Computed values

MgS in F-43m was studied in RPBE, where its volume equals 24 Å³ per atom. Measurements on MgS (Fm-3m) find a volume of 17.61 Å³/atom (diffraction).
Within r2SCAN+rVV10, argyrodite-type Ag7AsS6 is found to have a cohesive energy of 3.26 eV per atom.
Within r2SCANh, zircon-type GdVO4 is found to have a volume of 14 Å³ per atom. Experiment gives GdVO4 (I41/amd) a volume of 13.86 Å³/atom (293 K, diffraction).
Within r2SCAN+rVV10, SrMgF4 in P2_1, no. 4 is found to have a cohesive energy of 5.28 eV per atom.
Li2EuGeS4 in I-42m, no. 121 was studied in r2SCANh, where its calculated least direct gap equals 1.47 eV.
Within HSE06, X2-Y2SiO5 in C2/c is found to have a formation energy of -3.5 eV per atom. In experiments on Y2SiO5 (C2/c), the formation enthalpy is -2868 kJ/mol (high-temperature drop solution calorimetry).
Within OFR2, LuAg2 in I4/mmm, no. 139 is found to have a formation energy of -0.3 eV per atom.
Within vdW-DF3-opt2, CaZn2N2 in P-3m1 is found to have a calculated least direct gap of 0.78 eV. In the lab, CaZn2N2 (P-3m1) shows a band gap of 1.9 eV (crystalline CaZn2N2, powder, 300 K, optical absorption).
AgAuTe4 in P2/c, no. 13 was studied in SCAN, where its elastic constant C33 equals 79.5 GPa, its elastic constant C44 equals 16.2 GPa and its elastic constant C66 equals 25.8 GPa.
Within vdW-DF2, post-perovskite CaIrO3 is found to have a lattice constant a of 3.258 Å, a lattice constant b of 10.075 Å and a lattice constant c of 7.465 Å. Experiment gives it a = 3.143, b = 9.882, c = 7.302 Å (diffraction, on the paper's own axes).
Within GGA-PBE, cubic Na2WO4 is found to have a lattice constant a of 9.247 Å. Experiment gives it a = 9.108 Å (spinel).
Within r²SCAN, B2 LaAg is found to have a bulk modulus of 55 GPa. Experiment gives it a bulk modulus of 48.9 GPa (270 K, from measured elastic constants).
Sc5Ga3 in P63/mcm was studied in GGA-PBEsol, where its net magnetic moment equals 0.0 μB per atom.
Within G₀W₀@r2SCAN, CsLu7Se11 in Cmce (on the r2SCAN+rVV10 structure) is found to have a calculated band gap of 2.8 eV.
orthorhombic CsPbBr3 (structure from r2SCAN with the rVV10 vdW correction) was studied in HISS, where its calculated least direct gap equals 2.85 eV.
Within CAM-B3LYP, chalcopyrite MgSiP2 (using the r²SCAN-relaxed structure) is found to have a calculated least direct gap of 4.77 eV. Experimentally, MgSiP2 (I-42d) has a band gap of 2.03 eV (chalcopyrite, 298 K, pseudodirect, E perpendicular to c, photoconductivity).
AsI3 in R-3, no. 148 was studied in r2SCAN-L, where its calculated band gap equals 2.3 eV. Experiment gives it a band gap of 2.08 eV (293 K, indirect, optical absorption).
CsCl-type TmAu in Pm-3m, no. 221 was studied in r2SCANh, where its lattice constant a equals 3.518 Å. Measurements on it find a = 3.516 Å (diffraction).
Within vdW-DF3-opt2, antifluorite Mg2Pb is found to have a formation energy of -0.1 eV per atom. When Mg2Pb (Fm-3m) is measured, the formation enthalpy is -52.72 kJ/mol.
tellurobismuthite (Bi2Te3) was studied in LDA, where its longitudinal speed of sound equals 3.01 km/s, its transverse speed of sound equals 1.74 km/s and its Debye temperature equals 172 K. Experimentally, it has a longitudinal speed of sound of 2.8 km/s (polycrystal, 300 K, resonant ultrasound), a transverse speed of sound of 1.55 km/s (polycrystal, 300 K, resonant ultrasound) and a Debye temperature of 155 K (rhombohedral).
Within vdW-DF2, skutterudite IrAs3 is found to have an isotropic shear modulus of 68.3 GPa, an isotropic Young's modulus of 165 GPa, an isotropic Poisson's ratio of 0.209, an elastic constant C11 of 193 GPa, an elastic constant C12 of 45.2 GPa and an elastic constant C13 of 45.2 GPa.
Within r²SCAN, rock-salt AgCl in Fm-3m, no. 225 (structure relaxed with r2SCAN+D4) (remark: of the electrons alone, at long wavelengths) is found to have a refractive index of 2.14 and a birefringence of 0.000. Experimentally, AgCl (Fm-3m) has a refractive index of 2.071 (chlorargyrite, at 589 nm).
defect chalcopyrite ZnGa2S4 (using the r²SCAN-relaxed structure) was studied in HISS, where its calculated least direct gap equals 4.09 eV.
Within revTPSS, cubic SiB6 (remark: from a calculation that gave no moduli) is found to have an elastic constant C11 of 413 GPa, an elastic constant C12 of 23.9 GPa, an elastic constant C13 of 23.9 GPa, an elastic constant C33 of 413 GPa, an elastic constant C44 of -11.6 GPa and an elastic constant C66 of -11.6 GPa.
ilmenite NaBiO3 was studied in rev-vdW-DF2, where its calculated band gap equals 1.1 eV. Experimentally, NaBiO3 (R-3) has an optical gap of 2.6 eV (at an unstated temperature).
chalcopyrite CuInS2 in I-42d was studied in r2SCAN+rVV10, where its lattice constant a equals 5.495 Å and its lattice constant c equals 11.094 Å. In the lab, it shows a = 5.528, c = 11.08 Å (chalcopyrite, 298 K).
Ni2Mo3O8 in P6_3mc, no. 186 was studied in GGA-PBEsol, where its volume equals 11 Å³ per atom.
wurtzite MgTe (structure from r2SCAN with the rVV10 vdW correction) was studied in G0W0 and the Wannier-Mott model, for the lowest exciton, which may be dark or indirect (remark: with the binding by the Wannier–Mott model), where its calculated optical gap equals 4.06 eV. Measurements on MgTe (P63mc) find a band gap of 3.49 eV (β, wurtzite, direct).
Within r2SCANh, skutterudite IrSb3 (using the r²SCAN-relaxed structure) is found to have a calculated least direct gap of 0.75 eV.
MnGa4 in Im-3m, no. 229 was studied in LDA, where its lattice constant a equals 5.450 Å. In experiments on it, a = 5.596 Å (cubic PtHg4 type, 300 K, powder X-ray diffraction).
rock-salt LiBr was studied in PBE+D3, where its TO phonon at Γ equals 186 cm⁻¹. Experimentally, it has a zone-centre TO phonon of 170.9 cm⁻¹ (300 K).
half-Heusler TiCoSb was studied in r2SCAN+rVV10, where its cohesive energy equals 4.90 eV per atom.